- CuAu-I ordered In0.5Ga0.5As [P-4m2], (001) in-plane biaxial strain of +1.6%, no out-of-plane cell relaxation: DFT-HSE06 calculated smallest direct gap 0.479 eV; vs experiment: unstrained In0.5Ga0.5As (alloy, F-43m): band gap 0.81 eV
- B2 FeCo, +2% equibiaxial strain in (001): r2SCAN+rVV10 electronic density of states near the Fermi level (within about 0.2 eV) 0.324 states/eV per atom, average electron speed at the Fermi level 6.897 10⁵ m/s, spin polarization near EF -17.43 %, largest single-site spin moment (m_max) 3.061 μ_B; vs experiment: unstrained FeCo (Pm-3m): ordered moment 2.9 μB (for Fe, ordered alloy, neutron diffraction and magnetometer)
- rock-salt CsH: DFT-PBE modulus of rigidity (Hill average) 6.87 GPa, Hill Young's modulus EH 16.50 GPa, single-crystal elastic constant C11 21.11 GPa, single-crystal elastic constant C12 3.21 GPa, single-crystal elastic constant C44 5.76 GPa
- orthorhombic cobalt bismuth oxide Co2Bi3O7 [Cmc21]: PBE+U magnetic moment per atom 0.4 μB/atom
- SnCSi6 [R3m]: DFT (LDA) heat of formation 0.3 eV atom⁻¹
- trigonal Zn2Cd4SeS5 [P3m1]: DFT-PBEsol softest optical mode frequency at q = 0 (negative if unstable) 23.95 1/cm
- orthorhombic ordered LiTa0.5Nb0.5O3 [Pmm2]: DFT-PBEsol (remark: doubtful) me* 0.47 m_0
- tetragonal Ru-Cu compound RuCu [P4/mmm]: DFT-PBE (remark: without LO-TO splitting) maximum zone-center phonon frequency (no LO-TO splitting) 242 1/cm
- monoclinic ordered CdS0.5Se0.5 [Cm], Cm chemical order, 56% hetero-pairs: DFT-r2SCAN mass density 5.136 g cm⁻³, mean nearest-neighbour distance 2.576 Å, unit cell dimension a 15.70 Å, lattice parameter b 4.255 Å, c lattice constant 10.11 Å, β angle of the conventional unit cell 105.3 °
- monoclinic GeSiN2O [Cm], ε_[100] = -1%, uniaxial: DFT (LDA) (remark: doubtful) hole effective mass mh* harmonically averaged over directions 2.946 m_0
- CsRbMnCl4 [I4mm], no spin: DFT-PBE mean atomic volume 28 A^3/atom
- MoSTe, sheet: DFT-PBE unit cell dimension a 3.365 Å, mean nearest-neighbour distance 2.532 Å, z_max − z_min of the atomic positions 3.377 Å, shortest Mo nearest-neighbour distance 2.438 Å, maximum distance from Mo to its first-shell neighbors 2.721 Å
- Li3VO4 [Pnma], +1.5% uniaxial strain along [001]: B3LYP calculated smallest direct gap 5.793 eV; vs experiment: unstrained Li3VO4 (Pmn21): optical gap 3.87 eV (single crystal, UV-visible transmission edge)
- hexagonal Mg-Pt compound Mg2Pt [P6222], -1% equibiaxial strain in (10-10): DFT-PBEsol electronic density of states near the Fermi level (within about 0.4 eV) 0.344 states/eV per atom, total energy per atom referenced to zero strain 1.982 meV atom⁻¹, mean in-plane normal stress in the tension-positive convention -1.728 GPa
- rhombohedral HfGeSi4N8 [R3m]: GFN1-xTB (tight binding) bulk elastic modulus 203 GPa
- hexagonal ordered Ta0.5Nb0.5N [P-6m2], at p = 3 GPa: DFT-PBEsol volumetric change -0.833 %
- orthorhombic ordered Ge0.75Si0.25O2 [Immm]: PBE0@PBE calculated smallest direct gap 4.502 eV
- rhombohedral ordered Sc0.5Ga0.5N [R-3m], ε_[11-20] = -3%, uniaxial: SevenNet-l3i5 (machine-learned potential) mean atomic volume 11 A^3/atom
- CsCl-type CdSr: RPBE mean atomic volume 36 A^3/atom; vs experiment: volume 32.07 Å³/atom (diffraction)
- orthorhombic HFeSe2 [Pnnm], +2.4% equibiaxial strain in (001): PET-OMat-S (machine-learned potential) total energy per atom referenced to zero strain 10.06 meV atom⁻¹, mean in-plane normal stress in the tension-positive convention 4.273 GPa
- rhombohedral ordered PbS0.4Se0.6 [R-3m]: DFT-PBEsol mean atomic volume 28 A^3/atom
- NaSi2N3 [Cmc21], +2.25% shear strain between [100] and [001]: DFT-r2SCAN calculated Eg 4.8 eV
- tetragonal TaK2SbO6 [P4/mmm]: PET-MAD-S 1.6 (machine-learned potential) softest optical mode frequency at q = 0 (negative if unstable) 36.18 1/cm
- WCoSi4 [P4/mmm]: DFT-r2SCAN mean atomic volume 14 A^3/atom